Calculated properties

Nb$_{2}$Si (P6$_{3}$/mmc); vdW-DF3-opt2; volume per atom: 16.2 A^3/atom
Na$_{2}$Te (P4/nmm); PET-OMAD-S (machine-learned potential); volume per atom: 29.3 A^3/atom [experiment: Na2Te (Fm-3m): volume 32.42 Å³/atom (diffraction)]
MgCdSi$_{2}$P$_{4}$ (I-4), +1.2% equibiaxial strain in (001); hybrid DFT (HSE06); volume per atom: 21.2 A^3/atom
sulvanite-type Cu$_{3}$VTe$_{4}$; TM; volume per atom: 24.3 A^3/atom
MoCoRh$_{5}$Pb (Pmmm); PET-OMat-S (machine-learned potential); volume per atom: 14.9 A^3/atom
CsYCdI$_{6}$ (P312); DFT-LDA; volume per atom: 46.1 A^3/atom
IrAu$_{3}$ (I4/mmm); PET-MAD-S 1.6 (machine-learned potential); volume per atom: 16.6 A^3/atom
Nb$_{4}$SiCN$_{2}$ (Pmm2); PET-OMat-S (machine-learned potential); volume per atom: 12.8 A^3/atom
MgSiO$_{3}$ (C2/m), +1.6% equibiaxial strain in (001); DFT (PBEsol); volume per atom: 10.3 A^3/atom [experiment: unstrained MgSiO3 (Pbca): volume 10.41 Å³/atom (diffraction)]
InAl$_{3}$NSb$_{3}$ (R3m); DFT-LDA; volume per atom: 24.7 A^3/atom
HgTe (F-43m); BEEF-vdW; volume per atom: 38.3 A^3/atom [experiment: volume 33.70 Å³/atom (diffraction)]
Ti$_{2}$WRu (Fm-3m); DFT-LDA; volume per atom: 14.4 A^3/atom
BaSiTe$_{3}$ (C2/m); hybrid DFT (HSE06); volume per atom: 36.5 A^3/atom
LaRh$_{2}$Si$_{2}$N (I4/mmm), +1.5% equibiaxial strain in (100); DFT (PBEsol); volume per atom: 15.8 A^3/atom
Rb$_{2}$HfCl$_{2}$I$_{4}$ (C2/m), [100] axis strained uniaxially by +0.5%; hybrid DFT (HSE06); volume per atom: 40.3 A^3/atom
SrScGa (P4/nmm); rev-vdW-DF2; volume per atom: 28.5 A^3/atom
Ba$_{2}$MgCd$_{3}$Ge$_{4}$ (C222), +0.5% equibiaxial strain in (001); hybrid DFT (HSE06); volume per atom: 25.2 A^3/atom
ordered Ge$_{0.5}$Si$_{0.5}$O$_{2}$ (Cmmm), +1.6% equibiaxial strain in (010); MACE-MPA-0 (machine-learned potential); volume per atom: 9.1 A^3/atom
W$_{2}$B (I4/mcm), [100] axis strained uniaxially by +4.5%; DFT (PBEsol); volume per atom: 12.4 A^3/atom [experiment: unstrained W2B (I4/mcm): volume 12.26 Å³/atom (diffraction)]
BaLaCoS$_{4}$ (I4mm); hybrid DFT (HSE06); volume per atom: 22.7 A^3/atom
AgInTe$_{2}$O$_{8}$ (C2/m); hybrid DFT (HSE06); volume per atom: 17.4 A^3/atom
ScHf$_{3}$C$_{2}$S$_{2}$ (P3m1); DFT (r2SCAN); volume per atom: 15.0 A^3/atom
As2Se3 (C2/m), -1.5% uniaxial strain along [010]; PBEsol+D3(BJ); volume per atom: 21.6 A^3/atom [experiment: unstrained As2Se3 (C2/m): volume 23.13 Å³/atom (diffraction)]
chalcopyrite CdGeAs$_{2}$ (I-42d); SCAN; volume per atom: 25.2 A^3/atom
Hf$_{3}$NbN$_{3}$ (R3m); hybrid DFT (HSE06); volume per atom: 12.9 A^3/atom
LiSrP (P6$_{3}$/mmc); SevenNet-l3i5+D3(BJ) (machine-learned potential); volume per atom: 21.2 A^3/atom
alpha-Bi$_{2}$O$_{3}$ (P2$_{1}$/c), at 15 gigapascals; DFT (PBEsol); volume per atom: 14.0 A^3/atom [experiment: Bi2O3 (P21/c) at ambient pressure: volume 16.47 Å³/atom (diffraction)]
TeSbI (P3m1); r2SCAN+rVV10; volume per atom: 36.5 A^3/atom [experiment: TeSbI (C2/m): volume 34.63 Å³/atom (diffraction)]
Sr2Au3Ge (R-3m), +1.5% biaxial strain in the (0001) plane; hybrid DFT (HSE06); volume per atom: 23.3 A^3/atom
TiMoGe$_{2}$Si$_{2}$ (Amm2); CHGNet 0.3.0 (machine-learned potential); volume per atom: 14.9 A^3/atom
ordered Ba$_{0.5}$Ca$_{0.5}$ (P-3m1); hybrid DFT (HSE06); volume per atom: 54.8 A^3/atom
InSnS$_{3}$ (P-31m); HSE06+D3(BJ); volume per atom: 23.3 A^3/atom